Simulation summary

CsCl-type LiPd [Pm-3m], +1% biaxial strain in the (111) plane
functional: r2SCAN
average volume per atom: 13.1 A^3/atom
measured: unstrained LiPd (Pm-3m): volume 13.19 Å³/atom (diffraction)

LaCuZnGa2 [I-4m2]
functional: r2SCAN
ΔEf: -0.54 eV/atom

ScTiB4 [P6/mmm], 2 + 2 superlattice
functional: r2SCAN
density of states within about 0.4 eV of the Fermi energy: 0.216 states/eV per atom

AlIn2Pd9 [Immm, No. 71]
functional: vdW-DF-cx
remark: doubtful: it includes the strain energy of another functional's geometry
ΔEf: -0.49 eV/atom

Br4HgLi2 [I-42m, No. 121], external pressure of 1.5 GPa
functional: HSE06
calculated direct gap Eg,dir: 3.321 eV

TlAgSe [P4/nmm]
functional: PET-MAD-S 1.6 (machine-learned potential)
ΔEf: -0.33 eV/atom
measured: TlAgSe (phase not stated): formation enthalpy -75.8 kJ/mol (298 K, EMF)

Cu2SrTe2 [I4/mmm, No. 139]
functional: PBEsol
remark: doubtful: the gap is so narrow that the bands may be inverted
directionally averaged hole effective mass (harmonic mean): 0.426 m_e

V4SiTe8 [F-43m]
functional: LDA
remark: doubtful: it includes the strain energy of another functional's geometry
ΔEf: -0.27 eV/atom

AuLiZr [I4mm, No. 107]
functional: r2SCAN
ΔEf: -0.29 eV/atom

Cs2Mg3Zr2S8 [P-1]
functional: LDA
remark: doubtful: it includes the strain energy of another functional's geometry
ΔEf: -1.50 eV/atom

AlB2-type B2Mg
functional: CHGNet 0.3.0 (machine-learned potential)
average volume per atom: 9.6 A^3/atom
measured: volume 9.68 Å³/atom (diffraction)

ordered Hf0.6Zr0.4S1.2Se0.8 [P3m1, No. 156], external pressure of 0.5 GPa
functional: HSE06+D3(BJ)
calculated direct gap Eg,dir: 1.377 eV

B4FeMnRe2 [Pm, No. 6]
functional: r2SCAN
theoretical density: 11.83 g/cm3
mean NN distance: 2.028 Å
length of lattice vector a: 4.278 Å
lattice parameter b: 3.021 Å
c-axis lattice parameter: 5.715 Å
β (conventional cell): 90.03 deg

MgCdGe2P3As [P1], +4.5% uniaxial strain along [010], other dimensions held
functional: PET-OMAD-S (machine-learned potential)
elastic strain energy: 13.70 meV per atom
σ_uniaxial (tensile > 0): 4.187 GPa

CaCd2Te4Zn [R3m, No. 160]
functional: HISS+SOC
calculated direct gap Eg,dir: 1.700 eV

CdTe3Zn2 [Cc, No. 9], biaxially strained by -1.5% in the (001) plane
functional: DD-RSH-CAM
calculated E_gap: 2.31 eV

AgScSe2 [I-42d, No. 122]
functional: r2SCAN
remark: without LO-TO splitting
highest-frequency Γ mode without LO–TO splitting: 281 cm⁻¹

tetragonal WO3 [P4/ncc], -1% biaxial strain in the (001) plane
functional: r2SCAN
remark: doubtful
shortest O nearest-neighbour distance: 1.737 Å

Ca6O2Se3 [C2/m, No. 12], (001) in-plane biaxial strain of +1%, no out-of-plane cell relaxation
functional: r2SCANh
calculated E_gap: 0.78 eV

Ba3O9TiZr2 [P-3m1, No. 164]
functional: MACE-MPA-0 (machine-learned potential)
ΔEf: -3.33 eV/atom

CuTl3Sb2Te2 [P-4m2]
functional: PBEsol
ΔEf: 0.06 eV/atom

GaNiV [I4mm, No. 107]
functional: HSE06
calculated E_gap: 0.00 eV

HgZn3STe3 [P3m1], +1.6% biaxial strain in the (10-10) plane
functional: PBEsol
remark: without LO-TO splitting
highest-frequency Γ mode without LO–TO splitting: 294 cm⁻¹

GaInO3 II, -1.5% [11-20] uniaxial strain
functional: PET-OMat-S (machine-learned potential)
average volume per atom: 12.0 A^3/atom
measured: unstrained GaInO3 (P63/mmc): volume 11.42 Å³/atom (diffraction)